DFT results

Task: estimate the DFT (LDA) result for 1T-PtS2 (ε_biax = -3.6% in the (0001) plane) (remark: doubtful: it relaxed to a cell whose proportions differ from the given one's by over 8%; without LO-TO splitting).
Answer: highest Γ-point phonon frequency 347 cm⁻¹
Experiment gives PtS2 (P-3m1) a highest zone-centre phonon of 343 cm⁻¹ (film, Raman).

Task: estimate the rigid-ion Morse (force field) result for Zr3GeO8 in No. 65 (remark: without LO-TO splitting).
Answer: highest Γ-point phonon frequency 961 cm⁻¹

Q: What does MACE-MPA-0 (machine-learned potential) give for PbSnSi6 in No. 160 (remark: without LO-TO splitting)?
A: The highest Γ-point phonon frequency is 389 cm⁻¹.

Task: estimate the PET-OMat-S (machine-learned potential) result for olivine FeLiAsO4 in No. 62 (remark: not the ground state; without LO-TO splitting).
Answer: highest Γ-point phonon frequency 841 cm⁻¹

Task: estimate the PET-OMat-S (machine-learned potential) result for HfLa2BaO6 in No. 123 (remark: without LO-TO splitting).
Answer: highest Γ-point phonon frequency 595 cm⁻¹

Task: estimate the DFT-r2SCAN result for anti-CdCl2-type Cs2O in R-3m (-1.2% biaxial strain in the (0001) plane) (remark: without LO-TO splitting).
Answer: highest Γ-point phonon frequency 292 cm⁻¹

Task: estimate the PET-MAD-S 1.6 (machine-learned potential) result for AlW3C2 in No. 194 (remark: without LO-TO splitting).
Answer: highest Γ-point phonon frequency 672 cm⁻¹

Task: estimate the DFT-r2SCAN result for Al2YN3 in No. 71 (in the unit cell of YSc2N3) (remark: without LO-TO splitting).
Answer: highest Γ-point phonon frequency 509 cm⁻¹